Calculated properties

- C6F8O4 (P-1), at 3 GPa: rVV10 (remark: doubtful) cell parameter along the b axis 4.864 Å
- CoAsO4 (P2/m): rev-vdW-DF2 minimum optical phonon frequency ω_min at the Γ point (imaginary modes negative) 216.3 cm⁻¹
- Si2C3 (Imm2), at 3 GPa: r2SCAN+rVV10 cell volume per atom 10.0 Å^3/atom
- Cu3PSSe3 (Cm): DFT (PBEsol) ΔEf -0.18 eV atom⁻¹
- SiS2-type beryllium diiodide: PET-OMAD-S+D3(BJ) (machine-learned potential) cell volume per atom 30.0 Å^3/atom [measured: volume = 34.29 Å³/atom (diffraction)]
- Ti3Ga (I4/mmm): DFT (PBEsol) ΔEf -0.34 eV atom⁻¹
- Ta2MnPt9 (P4/mmm), on the lattice of Zr2MnPt9: BEEF-vdW magnetization M 0.42 μB per atom
- Hf2TiRu (P4/mmm): DFT (PBEsol) elastic constant C13 104.8 GPa, elastic constant C33 193.7 GPa, elastic constant C44 72.56 GPa, polycrystalline Poisson's ratio ν (Hill average) 0.301, longitudinal wave velocity of the polycrystalline aggregate 4.469 km/s, polycrystalline transverse sound velocity 2.384 km/s
- C18H14O2Se2 (P-1), +3% biaxial strain in the (001) plane, other dimensions held: r2SCAN+D3(BJ) (remark: doubtful) conduction-band effective mass 1.10 m₀
- L12 YPt3 (Pm-3m): SCAN cell volume per atom 16.7 Å^3/atom [measured: volume = 16.93 Å³/atom (diffraction)]
- BaP3 (P21/c): DFT (r2SCAN) (remark: doubtful) harmonic average of the effective mass of holes over crystal directions 0.822 m₀
- Ba3SnO4 (Amm2): SCAN harmonic average of the effective mass of holes over crystal directions 0.704 m₀, 50th-percentile optical transition energy 7.024 eV